tetragonal AgTe<sub>2</sub>Tm; r2SCAN+rVV10; hole effective mass m$_{h}$* in the (001) plane 0.47 m0; hole mass parallel to the c-axis 0.35 m0
KAg$_{2}$YF$_{6}$ (space group #146); DFT-r2SCAN; hole effective mass m$_{h}$* in the (001) plane 13 m0; hole mass parallel to the c-axis 8.8 m0
germanium monoselenide (space group #160); DFT-r2SCAN; hole effective mass m$_{h}$* in the (001) plane 0.24 m0; hole mass parallel to the c-axis 0.56 m0
Na$_{3}$NiCr$_{2}$S$_{6}$ (space group #12); DFT-r2SCAN; hole effective mass along a 1.6 m0; m$_{h}$* (∥ b) 1.9 m0; effective mass of holes along c* 5.8 m0
KCoNp$_{2}$S$_{4}$ (space group #63); DFT-r2SCAN; hole mass parallel to the c-axis 1.6 m0; m$_{h}$* (∥ b) 9.5 m0; hole effective mass along a 10 m0
Sr3Bi2Se6 (space group R-3m); r2SCAN+rVV10; hole effective mass m$_{h}$* in the (001) plane 0.55 m0
Na$_{4}$CuPt$_{3}$O$_{8}$ (space group #12); DFT-r2SCAN; m$_{h}$* (∥ b) 3.4 m0; hole effective mass perpendicular to the bc plane 3.6 m0; hole mass parallel to the c-axis 8.2 m0
Rb$_{2}$TiMoN$_{4}$ (space group #82); DFT-r2SCAN; hole effective mass m$_{h}$* in the (001) plane 0.77 m0; hole mass parallel to the c-axis 1.2 m0
C$_{19}$H$_{16}$O (space group #9); r2SCAN+rVV10; hole mass parallel to the c-axis 9.2 m0; m$_{h}$* (∥ b) 32 m0
KNaSc$_{2}$Cl$_{8}$ (space group #10); r2SCAN+rVV10; m$_{h}$* (∥ b) 3.2 m0; m$_{h}$* (26° from c*) 7.1 m0; hole effective mass m$_{h}$* at 26° from [100] 22 m0
CdAs2 (space group P21/c); r2SCAN+rVV10; hole mass parallel to the c-axis 0.11 m0; hole effective mass perpendicular to the bc plane 1.1 m0; m$_{h}$* (∥ b) 5.4 m0 [experimental value: CdAs2 (I4122): hole mass 0.094 m_e (along c, cyclotron resonance), hole mass 0.346 m_e (in the basal plane, cyclotron resonance)]
Ba$_{2}$UAs$_{3}$ (space group #12); r2SCAN+rVV10; hole mass m$_{h}$ at 4 degrees from [10$\bar{1}$] 1.5 m0; hole mass m$_{h}$ at 3 degrees from [101] 2.3 m0; m$_{h}$* (∥ b) 3.5 m0